Ga₅N₄Sb (R3m), -0.5% (0001) biaxial strain by rev-vdW-DF2 -> volume 14.5 Å³/atom
ordered In₀.₆₂₅Ga₀.₃₇₅P₀.₅As₀.₅ (Cm), +1% (010) biaxial strain by DFT-HSE06 -> volume 25.3 Å³/atom
Mn₃P (I4̄), uniaxial strain ε = +1.6% along [001] by DFT-r2SCAN (remark: doubtful) -> volume 13.0 Å³/atom [observed: unstrained Mn3P (I-4): volume = 12.13 Å³/atom (diffraction)]
Ni₃Cu₂Zn₃ (Immm), -1.5% (001) biaxial strain by DFT-PBEsol -> volume 11.3 Å³/atom
Be8HfTa3 (Fmmm) by r²SCAN+SOC -> volume 11.7 Å³/atom
Ca₄ZnCu₅In₂ (Amm2) by PET-OMAD-S (machine-learned potential) -> volume 19.0 Å³/atom
VCu₈ (I4/mmm) by PET-OMat-S (machine-learned potential) -> volume 12.2 Å³/atom
Bi2ScSbTe6 (Pm) by rVV10 -> volume 34.4 Å³/atom
Hg3WN4 (I-42m), -2% uniaxial strain along [001] by MACE-MPA-0 (machine-learned potential) -> volume 16.5 Å³/atom
C₄Cl₃CoO₄Pb (R3) by HSE06+D3 -> volume 21.4 Å³/atom
TaNbVN₃ (P3m1) by rev-vdW-DF2 -> volume 10.2 Å³/atom
Hf₂N₂Se (P6₃/mmc), -0.8% (0001) biaxial strain by MS0 -> volume 14.6 Å³/atom
AgZnAlSe₃ (Cc) by DFT-HSE06 -> volume 24.3 Å³/atom
Ta₂SnTe₃S₃ (Cm) by optPBE-vdW -> volume 26.4 Å³/atom
ordered Zr₀.₅Ti₀.₅Se₂ (P2/m), uniaxial strain ε = -2% along [010] by rVV10 -> volume 24.1 Å³/atom [observed: unstrained Zr0.5Ti0.5Se2 (P2/m): volume = 23.13 Å³/atom (diffraction)]
Cu₇Cd (Fm3̄m) by GFN1-xTB (tight binding) -> volume 14.5 Å³/atom